DFT results

PBEsol+D3(BJ) predicts that monoclinic Ge1 Mg2 O6 Si1 (P2₁/c) (remark: doubtful: it includes the strain energy of another functional's geometry) has a formation energy from the elements of -2.52 eV per atom. DFT-r2SCAN gives a neutral arsenic self-interstitial in monoclinic ordered Ga₀.₅Al₀.₅As (Pm) (periodic cell with 48 atoms) a maximum host-atom displacement of 1.264 angstrom. DFT-r2SCAN predicts that Gadox (Gd₂O₂S) has a largest local spin magnetic moment μ_spin of 6.923 μB. Measurements on it find an ordered moment of 6.78 μB (powder, for Gd, 1.8 K, magnetisation plateau above 12 T). HISS predicts that hexagonal Al3 Ge2 La3 Rh1(10-10) surface (P-62m) (18.7 Å thin film) has a calculated VBM–CBM gap of 0.00 eV. MACE-MPA-0 (machine-learned potential) gives a neutral Ni vacancy (next to 4 Fe, 4 Ni and 4 Pt) in Fe4Pt3Ni5 (P4/mmm) (48-atom cell, from the pure elements) a formation enthalpy of 1.54 eV. CHGNet 0.3.0 (machine-learned potential) gives B2 CaHg(110) surface (10.5 Å thin film) a surface energy σ of 0.33 J/m2. r²SCAN+D3(BJ) gives orthorhombic Ga1 O1 (Immm) a formation energy from the elements of -1.71 eV per atom. WC gives cubic Cr1 Nb3 (Fm-3m) an electronic DOS in a window of about ±0.2 eV centered on the Fermi energy of 1.283 states/eV per atom and an average Fermi velocity of 4.783 10⁵ m/s. DFT-PBEsol gives Se substituting for P in Ba5Bi2P (P-1) (1 in 4) a ΔE_sub of -1.45 eV. DFT-PBEsol gives cadmium on the antimony site in tetragonal Pt5 Sb1 Sn1 (P4/mmm) (1 in every 4 substituted) an electronic DOS in a window of about ±0.4 eV centered on the Fermi energy of 0.295 states/eV per atom. PET-MAD-S 1.6 (machine-learned potential) gives tellurium on the sulfur site in trigonal C1 Hf1 S1 Zr1 (P-3m1) (1 in every 8 substituted) a ΔE_sub of 2.83 eV. r²SCAN+D3(BJ) gives a neutral Zn vacancy (site 3 of 4) in Mg3Zn8Sn (P3m1) (36-atom cell) an electronic DOS in a window of about ±0.4 eV centered on the Fermi energy of 0.295 states/eV per atom. DFT-r2SCAN predicts that orthorhombic Br2 Ca1 Cl1 In1(100) surface (Cmcm) (8.5 Å thin film) has an E_vac − E_CBM of 2.63 eV. DFT (LDA) gives tin on the aluminum site in tetragonal Al2 Rh1 Zr1 (P4/mmm) (1 in every 16 substituted) (remark: doubtful: it includes the strain energy of another functional's geometry) a ΔE_sub of 0.73 eV. TPSS predicts that rhombohedral Hf5 P8 Sc3 (R-3m) has an electronic DOS in a window of about ±0.4 eV centered on the Fermi energy of 0.345 states/eV per atom. mBEEF predicts that a neutral O interstitial in Ba5Au2O8 (I4/mmm) (30-atom cell, from the pure elements) has a formation enthalpy of 0.56 eV. r²SCAN+SOC gives bismuth on the niobium site in Heusler NbRu₂Al (1 in every 8 substituted) an electronic DOS in a window of about ±0.4 eV centered on the Fermi energy of 0.068 states/eV per atom. DFT-HSE06 predicts that a neutral Se-on-S antisite (site 2 of 2) in a sheet of In8TeS2Se5 (32-atom cell) (remark: doubtful) has an E_vac − E_CBM of 4.04 eV. PBEsol+DMFT predicts that Mg substituting for Cu in orthorhombic CuGeO3 (Pmma) (12.5% Mg) (remark: not the ground state) has a largest screened d-shell local moment in the paramagnetic phase of 0.880 μB and a maximum instantaneous local moment of a d shell of 0.948 μB. BEEF-vdW gives tin on the indium site in hexagonal Au2 Ca1 In1 (P6₃/mmc) (1 in every 8 substituted) an electronic DOS in a window of about ±0.4 eV centered on the Fermi energy of 0.427 states/eV per atom. DFT-HSE06 predicts that trigonal Co3 Hf1 Zr2(10-10) surface (P-3m1) (3.8 Å thin film) (remark: doubtful) has a net magnetic moment μ of 0.38 μ_B/atom. r²SCAN+D3(BJ) predicts that tantalum on the cadmium site in stannite Cu₂CdSiTe₄ (I-42m) (with 20% tantalum) has a net magnetic moment of the simulation cell (spin only) of 0.999 μB and a largest local spin magnetic moment μ_spin of 0.642 μB. DFT-HSE06 predicts that monoclinic Ca1 Cu1 Mg1 (P2₁/c) has an electronic DOS in a window of about ±0.4 eV centered on the Fermi energy of 0.471 states/eV per atom. TM gives scandium on the barium site in hexagonal Ba1 Li1 P1 (P-6m2) (1 in every 8 substituted) (remark: doubtful: the moment doesn't fit the electron count, so bands are partly filled on this k-mesh) a calculated largest spacing between adjacent energy levels near the Fermi level of 0.548 eV and a calculated energy separation between the highest filled and lowest empty states of 0.000 eV. TM predicts that a neutral Pt vacancy (11-fold site) in Pt5AgSi (P4/mmm) (28-atom cell, from the pure elements) (remark: doubtful: it includes the strain energy of another functional's geometry) has a formation enthalpy of 1.86 eV. DFT-HSE06 predicts that orthorhombic Al4 Co1 Ti1 (Amm2) (remark: doubtful: it includes the strain energy of another functional's geometry) has a formation energy from the elements of -0.27 eV per atom. DFT-r2SCAN gives a neutral Si vacancy (site 5 of 5) in GeSi3 (P-4m2) (48-atom cell, Si-rich) a formation enthalpy of 2.91 eV. PBEsol+DMFT gives rhombohedral F6 Rb1 Tc1 (R-3m) a largest screened d-shell local moment in the paramagnetic phase of 1.823 μB and a maximum instantaneous local moment of a d shell of 2.163 μB. DFT-r2SCAN predicts that tetragonal ordered Ba₀.₂₅Ca₀.₇₅Se(110) surface (P4/mmm) (6.1 Å thin film) has a surface energy σ of 0.35 J/m2. DFT-HSE06 predicts that the (001) surface of Y2Te3 (Fddd) (12.9 Å film) has an E_vac − E_VBM of 5.45 eV. DFT-PBEsol gives a slab cut parallel to the (10-10) plane of Al1 Ga2 Pd2 (about 11 Å thick, orientation given in the ordered crystal's axes, with thallium in place of the outermost gallium) an electronic DOS in a window of about ±0.2 eV centered on the Fermi energy of 0.406 states/eV per atom. DFT-HSE06 gives tetragonal As2 Ga2 In3 Sb3 (I-4m2) a calculated VBM–CBM gap of 0.21 eV.